Calculated properties

[DFT (PBEsol)] HfPb2O4 [P42/mbc]: static dielectric constant κ = 17.2
[DFT (PBEsol)] BiGaSr2O6 [C2/m] (remark: doubtful): static dielectric constant κ = 24.2
[DFT (r2SCAN)] VCsOBr2Cl2 [C2] (remark: doubtful): static dielectric constant κ = 6.2
[r2SCAN+D3(BJ)] MgGeP2O8 [C2/m], +2% uniaxial strain along [001]: static dielectric constant κ = 8.7
[DFT (r2SCAN)] InCsBr3 [Imm2], -1.5% biaxial strain in the (001) plane: static dielectric constant κ = 5.0
[DFT (PBEsol)] beta-beryllium oxide, +1.5% uniaxial strain along [100]: static dielectric constant κ = 7.0 [experiment: unstrained BeO (P63mc): static permittivity = 7.35 (293 K, dielectric measurement at 2 MHz)]
[DFT (PBEsol)] cristobalite-type PNO [I212121], +0.8% uniaxial strain along [100]: static dielectric constant κ = 6.3
[DFT (PBEsol)] Ag2PtF6 [R-3], +2.25% shear strain between [1-100] and [0001]: static dielectric constant κ = 7.2
[DFT (r2SCAN)] NbTaBi2O8 [C2]: static dielectric constant κ = 59.1
[DFT (r2SCAN)] HgCa2F6 [Immm], +1.2% biaxial strain in the (001) plane: static dielectric constant κ = 8.6
[DFT (PBEsol)] AlAuS2 [C2/c] (remark: doubtful): static dielectric constant κ = 12.9
[DFT (PBEsol)] PdSeO4 [C2/c], +2.4% uniaxial strain along [100]: static dielectric constant κ = 6.3